Simulation summary

rock-salt SrO (No. 225) (+0.75% uniaxial deformation along [001]) was studied in HSE, where its calculated E$_{gap}$ equals 4.74 eV. As measured, unstrained SrO (Fm-3m) has a band gap of 5.7 eV.
NaTlO$_{2}$ (No. 160) was studied in HSE, where its calculated E$_{gap}$ equals 1.77 eV.
Within PBEsol+DMFT, ordered YRuGe$_{0.5}$Si$_{0.5}$ (No. 99) (at a pressure of 4 GPa) is found to have a largest local d moment surviving at long times in the paramagnet of 0.085 Bohr magnetons, a maximum instantaneous local moment of a d shell of 1.437 Bohr magnetons and a quasiparticle mass renormalisation of 1.051.
Within GGA-PBEsol, Au2Pt (Immm) is found to have a mean density of states in a window of roughly ±0.2 eV centred on E$_{F}$ of 0.407 states/eV per atom, a Fermi-surface average of v$_{F}$ of 7.817 10⁵ m/s, an intraband plasma frequency ω$_{p}$ (isotropic average) of 6.759 eV and a mean ρ$_{0}$ × λ over crystal directions of 9.550 10⁻¹⁶ Ω m².
SrAg$_{5}$ (No. 191) (+3% equibiaxial strain in (11$\bar{2}$0)) was studied in SCAN+rVV10 (remark: doubtful), where its E$_{strain}$ equals 12.24 meV/atom.
W4Al3 (I4/mmm) was studied in HSE12s, where its calculated E$_{gap}$ equals 0.00 eV.
Within PET-OMat-S (machine-learned potential), VPtGe (P21/m) (+4.5% biaxial strain in the (100) plane) is found to have a minimum optical phonon frequency ω$_{min}$ at the Γ point (imaginary modes negative) of 73.02 cm-1.
Within GGA-PBEsol, Ca$_{2}$Pt$_{2}$Ga (No. 71) is found to have an incompressibility of 89 GPa.